Simulation summary

Within SevenNet-0 (machine-learned potential), Ruddlesden–Popper Cs3Cd2Cl7 is found to have a volume of 33.2 Å³/atom.
TaZr2W2Mo [Amm2] was studied in DFT-HSE06, where its volume equals 17.9 Å³/atom.
Zr2O [P-3m1] was studied in HISS, where its volume equals 15.8 Å³/atom.
Within r2SCAN+D4+SOC, Rb2CaThO4 [P2/m] (+3.6% biaxial strain in the (010) plane) is found to have a volume of 19.3 Å³/atom.
Within OFR2, AlBNP [Pmm2] (+1.2% uniaxial strain along [001]) is found to have a volume of 11.3 Å³/atom.
Ga4As2BiP [I-4] (+0.8% biaxial strain in the (110) plane) was studied in DFT-PBEsol, where its volume equals 24.2 Å³/atom.
Within AM05, MgNi2Al [P4/mmm] is found to have a volume of 12.7 Å³/atom.
Hg2Zn3S2Te3 [R3m] (+1% biaxial strain in the (10-10) plane) was studied in Stillinger-Weber (force field), where its volume equals 26.9 Å³/atom.
In experiments on ZnPbF6 (R-3), the volume is 13.86 Å³/atom (diffraction). Within PET-MAD-S 1.6 (machine-learned potential), ZnPbF6 [R-3] is found to have a volume of 13.9 Å³/atom.
ScZnIn2 [P4/mmm] was studied in DFT-PBEsol, where its volume equals 19.7 Å³/atom.
Within PET-OMat-S (machine-learned potential), ordered In0.5Al0.5Sb [P3m1] is found to have a volume of 33.3 Å³/atom.
LaY4Cd [P4/mmm] was studied in SG4, where its volume equals 30.0 Å³/atom.
NaHgTe [C2/m] was studied in DFT-r2SCAN, where its volume equals 33.6 Å³/atom.
When unstrained ScVO4 (I41/amd) is measured, the volume is 11.72 Å³/atom (diffraction). Within MS-B86bl, scheelite scandium vanadate (+0.75% biaxial strain in the (001) plane) is found to have a volume of 10.9 Å³/atom.
SiGeSe4O12 [P-1] was studied in DFT-PBEsol, where its volume equals 13.5 Å³/atom.
InGa3NP2As [Pmm2] (-3% biaxial strain in the (001) plane) was studied in MACE-MPA-0 (machine-learned potential), where its volume equals 19.5 Å³/atom.
Within DFT-PBEsol, TlVF6 [R-3m] is found to have a volume of 15.5 Å³/atom.
LiZrIrPb [F-43m] was studied in MS2, where its volume equals 17.2 Å³/atom.
Within PET-MAD-S 1.6 (machine-learned potential), Au5Cu [P4/mmm] is found to have a volume of 16.8 Å³/atom.
Rh3CuTi4 [P4/mmm] was studied in DFT-r2SCAN, where its volume equals 14.6 Å³/atom.
Within DFT-PBEsol, Mg4Se3S [P63mc] is found to have a volume of 25.2 Å³/atom.
As measured, LiNbO3 (R3c) has a volume of 10.62 Å³/atom (diffraction). rhombohedral LN [R3c] was studied in DFT-r2SCAN, where its volume equals 10.6 Å³/atom.
Rb2CaF4 [I4/mmm] was studied in PBE0, where its volume equals 20.0 Å³/atom.
luzonite Ga0.75Al0.25As was studied in DFT-PBEsol, where its volume equals 22.7 Å³/atom.
Within vdW-DF-C09, CaLa2Te3 [P-3m1] is found to have a volume of 32.3 Å³/atom.
In experiments on NaCl (Fm-3m), the volume is 22.42 Å³/atom (295 K, diffraction). table salt (NaCl) was studied in DFT (LDA), where its volume equals 20.3 Å³/atom.
Within DFT-PBEsol, Zr3SeS [Cmcm] is found to have a volume of 19.8 Å³/atom.
SrLa2 [I4/mmm] was studied in DFT (LDA), where its volume equals 36.7 Å³/atom.
Hg2SSe [P-4m2] was studied in optPBE-vdW, where its volume equals 29.3 Å³/atom.
As measured, CaAl2O4 (P21/c) has a volume of 12.73 Å³/atom (diffraction). calcium ferrite-type CaAl2O4 was studied in SevenNet-0 (machine-learned potential), where its volume equals 9.7 Å³/atom.
Be2ZnCdS4 [Pc] was studied in DFT-r2SCAN, where its volume equals 17.9 Å³/atom.
InGa3PSb3 [Pmm2] was studied in OFR2, where its volume equals 27.5 Å³/atom.